Computed values

Task: estimate the HSE12s result for EuAg (#62).
Answer: V/N 32.2 A^3/atom
Measurements on it find a volume of 29.95 Å³/atom (diffraction).

Task: estimate the r2SCAN+D3(BJ) result for C18H4F4N4S4 (P-1).
Answer: V/N 12.0 A^3/atom
As measured, it has a volume of 12.15 Å³/atom (93 K, diffraction).

Q: What does PET-OMAD-S (machine-learned potential) give for Ti4Al2CN (P-31m) (at 20 GPa)?
A: The V/N is 11.8 A^3/atom.

Task: estimate the r2SCAN meta-GGA result for CrB-type ScSi (#63) (+1% (100) biaxial strain).
Answer: V/N 18.4 A^3/atom